DFT results

[DFT-r2SCAN] Co₄HfSc (space group F4̄3m, #216): a-axis length = 6.783 Å
[DFT-r2SCAN] Cd₂Ba₂Sb₃ (space group C2/m, #12): a-axis length = 18.28 Å, cell parameter along the b axis = 4.874 Å, c-axis length = 13.53 Å, conventional-cell β = 126.8 deg [experimental value: a = 18.072, b = 4.824, c = 13.403 Å (170 K, X-ray diffraction, on the paper's own axes)]
[DFT-r2SCAN] HgSn₂Pb₂S₅ (space group Cm, #8), bromine atom occupying a sulfur lattice site (BrS) (site 5 of 5), substituted fraction x = 1/15: a-axis length = 7.354 Å, cell parameter along the b axis = 4.236 Å, c-axis length = 17.19 Å, average distance from the dopant site to its 6 nearest neighbors = 3.195 Å, relative change in volume per atom = 3.292 %
[DFT-r2SCAN] InCuAgAu (space group P3m1, #156): a-axis length = 3.031 Å, c-axis length = 8.788 Å
[DFT-r2SCAN] Bi₂SSe₂ (space group C2/m, #12), tin atom occupying a bismuth lattice site (SnBi), substituted fraction x = 1/14: a-axis length = 7.140 Å, cell parameter along the b axis = 12.49 Å, c-axis length = 4.065 Å, average distance from the dopant site to its 6 nearest neighbors = 2.809 Å, relative change in volume per atom = -1.213 %
[DFT-r2SCAN] ZnAg₄Mg₅ (space group P4/mmm, #123): a-axis length = 3.336 Å, c-axis length = 16.09 Å
[DFT-r2SCAN] Cu₂SiTe₃ (space group Fdd2, #43), antimony atom occupying a silicon lattice site (SbSi), substituted fraction x = 1/4: a-axis length = 8.433 Å, cell parameter along the b axis = 25.37 Å, c-axis length = 12.02 Å, average distance from the dopant site to its 4 nearest neighbors = 2.913 Å, relative change in volume per atom = 2.805 %
[DFT-r2SCAN] Sr2H2BrI (space group P4mm), Te substituting for I, 1 in 8: a-axis length = 4.272 Å, c-axis length = 7.997 Å, average distance from the dopant site to its 18 nearest neighbors = 3.810 Å, relative change in volume per atom = -0.040 %